crystal; space group; method; average volume per atom [Å^3/atom]; experimental value
ScHCl2; P6_3/mmc, hexagonal; r²SCAN+rVV10; 17; -
CaWMoO7; P-1; r²SCAN; 15; -
YCd3; Fm-3m, cubic; r²SCAN; 23; volume 25.45 Å³/atom (diffraction)
CaZnSi; P6_3/mmc, hexagonal; PBE; 21; -
Ni6U2O11; I4/mmm, tetragonal; r²SCAN+U; 12; -
NaCrTi2O6; C2/m, monoclinic; r²SCAN+rVV10; 12; -
K2Au2TeS; P-62m, hexagonal; PBE; 32; -
Rb2PbMgBr6; C2/m, monoclinic; r²SCAN+rVV10; 32; -
cupric oxide (CuO); P4_2/mmc, tetragonal; r²SCAN+rVV10; 11; CuO (C2/c): volume 10.13 Å³/atom (diffraction)
mercury (Hg); Fd-3m, cubic; PBE; 33; Hg (P21/c): volume 45.13 Å³/atom (diffraction)
Hf2ZrO6; Pmn2_1, orthorhombic; r²SCAN; 11; -
Li5BO4; Pmmn; PBE; 8; -